DFT results

Within r2SCAN meta-GGA, WAl5 (space group P6_322, hexagonal) is found to have a V/N of 15 Å³ per atom. Within r2SCAN meta-GGA, BaSrCoGe (space group Pm, monoclinic) (1/1 superlattice) is found to have a V/N of 33 Å³ per atom. Within HISS, BaScN3 (space group Pm-3m, cubic) is found to have a V/N of 16 Å³ per atom. Within MACE-MPA-0 (machine-learned potential), ordered Mg0.5Cd0.5Te (space group P4/mmm, tetragonal) (1/1 superlattice) is found to have a V/N of 28 Å³ per atom. KCl was studied in GGA-PBEsol, where its V/N equals 30 Å³ per atom. Measurements on it find a volume of 31.08 Å³/atom (298 K, diffraction). Within r2SCAN+D3(BJ)-ATM, W2Pd4CdAu (space group R-3m, rhombohedral) (1/1 superlattice) is found to have an average DOS within approximately ±0.4 eV of the Fermi level of 0.703 states/eV per atom. Within PET-OMAD-S (machine-learned potential), CuAl2Ru2 (space group P2/c, monoclinic) (2/2 superlattice) is found to have a V/N of 13 Å³ per atom. Rh2PtTi4 (space group R-3m) was studied in LDA (VWN), where its computed electronic band gap equals 0.0 eV.